FeMg3S8 (R-3) (-3% biaxial strain in the (11-20) plane) was studied in GGA-PBEsol, where its lattice constant c equals 9.898 Å, its density equals 3.295 g/cm³, its mean distance to the nearest neighbour equals 2.213 Å, its shortest distance from Fe to its first shell of neighbours equals 2.241 Å, its longest distance from Fe to its first shell of neighbours equals 2.294 Å and its strain normal to the (11-20) plane equals 2.318 %.

Within PET-OMat-S (machine-learned potential), Ge5Si3 (P3m1) (-1.2% uniaxial strain along [0001]) is found to have a lowest optical phonon at the zone centre (negative if imaginary) of 53.43 cm⁻¹.

ScAlAs2 (P3m1) was studied in r²SCAN, where its computed smallest direct gap equals 2.022 eV.

MgCdZn2O4 (Amm2) (+2.4% biaxial strain in the (001) plane, other dimensions held) was studied in HSE06@PBE, where its computed band gap equals 2.19 eV.

Within PET-MAD-S 1.6 (machine-learned potential), Mg2PCl (P3m1) is found to have a lowest optical phonon at the zone centre (negative if imaginary) of 94.66 cm⁻¹.

HfVNb2Si4 (Pmmm) (at 20 GPa) was studied in revPBE, where its density of states within about 0.2 eV of the Fermi level equals 0.514 states/eV per atom.

Within r²SCAN, IrCu2Al3 (Fmm2) (at 3 GPa) is found to have a volume of 13.4 Å³ per atom.

Pt3Cd7 (Im-3m) was studied in PET-OMAD-S (machine-learned potential), where its shear modulus (Hill average) equals 16.69 GPa, its Young's modulus (Hill average) equals 47.14 GPa, its elastic constant C11 equals 120.1 GPa, its elastic constant C12 equals 73.72 GPa, its elastic constant C44 equals 13.37 GPa and its Poisson's ratio (Hill average) equals 0.412.

In the lab, unstrained AgHgAsS3 (Cc) shows an optical gap of 1.9 eV (at an unstated temperature). AgHgAsS3 (Cc) (+1.6% biaxial strain in the (010) plane, other dimensions held) was studied in HSE06@PBE, where its computed smallest direct gap equals 2.349 eV.

Janus SnSSe was studied in PBE+D3(BJ), where its lattice constant a equals 3.754 Å, its lattice constant c equals 5.909 Å, its density equals 5.291 g/cm³ and its mean distance to the nearest neighbour equals 2.643 Å.

Within GGA-PBE, TiSiO4 (R-3m) is found to have a computed smallest direct gap of 3.234 eV.

Pb2SeTe (P3m1) was studied in GGA-PBEsol (remark: without LO-TO splitting), where its highest zone-center phonon equals 124 cm⁻¹.

PbSiC2 (P63mc) was studied in PET-OMat-S+D3(BJ) (machine-learned potential), where its formation energy equals 0.82 eV per atom.

Cd2Hg2ZnSe5 (Imm2) was studied in LDA (remark: without LO-TO splitting), where its highest zone-center phonon equals 221 cm⁻¹.

Cu5Sn3 (P-6m2) was studied in GGA-PBEsol, where its density of states within about 0.2 eV of the Fermi level equals 0.298 states/eV per atom.

Within LDA, Na5NF2 (P4/mmm) (at 12 GPa) is found to have a volume of 12.7 Å³ per atom.

Within Stillinger-Weber (force field), Cd6Se5Te (Cm) (+1.5% biaxial strain in the (010) plane) is found to have a volume of 29.2 Å³ per atom.

Within CHGNet 0.3.0 (machine-learned potential), Ge2Si3 (Cm) (-2% biaxial strain in the (010) plane) is found to have an energy relative to the unstrained cell of 4.432 meV/atom and a mean in-plane stress, positive in tension of -1.571 GPa.

SnPbSi14 (P-42m) was studied in GGA-PBEsol (remark: without LO-TO splitting), where its highest zone-center phonon equals 460 cm⁻¹.

Within r²SCAN, TaGe (F-43m) is found to have a volume of 24.5 Å³ per atom.

Within r²SCAN, AgInPBr (P2/m) (at 6 GPa) is found to have a volume of 20.8 Å³ per atom.

Within GGA-PBEsol, ScYO3 (R3c) (on the lattice of ScBiO3) (remark: without LO-TO splitting) is found to have a highest zone-center phonon of 576 cm⁻¹.

NaAgB2Se4 (I422) (at 4 GPa) was studied in GGA-PBEsol, where its lattice constant a equals 7.008 Å, its lattice constant c equals 5.511 Å, its density equals 5.746 g/cm³, its mean distance to the nearest neighbour equals 2.237 Å, its shortest distance from Ag to its first shell of neighbours equals 2.756 Å and its longest distance from Ag to its first shell of neighbours equals 2.987 Å.

InGaS2 (P-6m2) was studied in PBE+D3(BJ), where its bulk modulus equals 32 GPa.

Within PET-MAD-S 1.6+D3(BJ) (machine-learned potential), Hg2SeTe (R3m) (remark: without LO-TO splitting) is found to have a highest zone-center phonon of 163 cm⁻¹.

In the lab, unstrained CdTe (F-43m) shows a shear modulus of 13.9 GPa (polycrystal) and a Young's modulus of 35.9 GPa (ceramic, 298 K, hot pressed). cinnabar-type cadmium telluride (on the lattice of HgTe) was studied in optB88-vdW, where its shear modulus (Hill average) equals 14.84 GPa, its Young's modulus (Hill average) equals 38.12 GPa, its elastic constant C11 equals 44.99 GPa, its elastic constant C12 equals 16.04 GPa, its elastic constant C13 equals 22.89 GPa and its elastic constant C33 equals 55.40 GPa.

Within GGA-PBEsol, Sn2GeSi5 (Cm) is found to have a shortest distance from Sn to its first shell of neighbours of 2.553 Å and a longest distance from Sn to its first shell of neighbours of 2.692 Å.

TiTa2NbO8 (Immm) (+3% uniaxial strain along [100], other dimensions held) was studied in GGA-PBEsol, where its density of states within about 0.4 eV of the Fermi level equals 0.594 states/eV per atom, its energy relative to the unstrained cell equals 10.15 meV/atom and its uniaxial stress, positive in tension equals 9.688 GPa.

Within GGA-PBE, CaTiB4C4 (P4/m) is found to have a density of states within about 0.2 eV of the Fermi level of 0.134 states/eV per atom.

TiTa2Si6 (C222) was studied in PW91 (remark: doubtful: it includes the strain energy of another functional's geometry), where its formation energy equals -0.47 eV per atom.

Within GGA-PBE, CoPtAl2 (Fm-3m) is found to have a density of states within about 0.2 eV of the Fermi level of 0.298 states/eV per atom, a mean Fermi velocity of 6.499 10⁵ m/s, a spin polarisation near the Fermi level of 11.50 %, a shear modulus (Hill average) of 77.29 GPa, a Young's modulus (Hill average) of 202.1 GPa and an elastic constant C11 of 241.5 GPa.

HfNb2TiO8 (Cmm2) was studied in LDA, where its largest spin moment on one atom equals 0.000 μB.